First-principles data

| Formula | Symmetry | System | Method | Atomic volume [A^3/atom] | observed |
|---|---|---|---|---|---|
| Ge5Si | P3m1, no. 156 | +2.25% (11-20) biaxial strain | GGA-PBE | 24.2 | - |
| O6Pb2TiZr | P4mm, no. 99 | -3% (001) biaxial strain | PET-OMat-S (machine-learned potential) | 14.7 | - |
| Ag6InBi | Pmm2 | - | GGA-PBE | 20.0 | - |
| Al3Ga2PSb4 | R3m, no. 160 | -1% (0001) biaxial strain | GGA-PBEsol | 26.7 | - |
| GeO6PbTi2 | P4/mmm, no. 123 | - | GGA-PBEsol | 11.7 | - |
| LiBaV2O6 | P4/mmm | - | PBE+U | 11.6 | - |
| CdHgSe2 | P-4m2, no. 115 | -4.5% (001) biaxial strain | GGA-PBEsol | 27.7 | - |
| Ge6PbSi4Sn | Pm, no. 6 | -1.5% (010) biaxial strain | optB88-vdW | 24.9 | - |
| CdHgZnTe3 | P3m1 | - | revPBE | 35.3 | - |
| Cd2GeO6Sn | R3, no. 146 | - | PET-OMat-S (machine-learned potential) | 11.9 | - |
| α-O7P2Sn2 | P2_1/c, no. 14 | -1.5% (001) biaxial strain | GGA-PBEsol | 14.8 | unstrained O7P2Sn2 (P-1): volume 15.19 Å³/atom (293 K, diffraction) |
| Hf2Si | I4/mcm | - | PET-OMat-S (machine-learned potential) | 18.7 | - |
| Ag3As | Pmm2 | +1% biaxial strain in the (001) plane | GGA-PBEsol | 17.3 | - |
| CRu4Si3 | R3, no. 146 | - | GGA-PBE | 12.7 | - |
| Co2Ni2RuSi10 | R3m, no. 160 | - | GGA-PBEsol | 13.1 | - |
| cubic GaN | - | +1% (001) biaxial strain | r²SCAN | 11.5 | unstrained GaN (P63mc): volume 11.52 Å³/atom (diffraction) |
| Ge2O6TiZr | P4/mmm, no. 123 | under 2 GPa | GGA-PBEsol | 12.4 | - |
| CdI6PbRb2 | P4/mmm, no. 123 | - | PET-MAD-S 1.6 (machine-learned potential) | 46.6 | - |
| CuK2O7V2 | P-42_1m, no. 113 | - | PBE+U | 17.7 | - |
| BiAlO3 | Pmm2 | - | PBE+D3(BJ) | 12.3 | - |
| Cl7Tl4 | R-3m, no. 166 | under 4 GPa | GGA-PBEsol | 25.7 | - |
| Ag3Cu2NiIn2 | Amm2 | - | GGA-PBEsol | 15.5 | - |
| Al2O4Zn spinel | Fd-3m, no. 227 | - | MACE-MPA-0 (machine-learned potential) | 9.8 | volume 9.44 Å³/atom (diffraction) |
| BeSc2P2S | P-6m2 | at 6 GPa | PET-MAD-S 1.6+D3(BJ) (machine-learned potential) | 19.4 | - |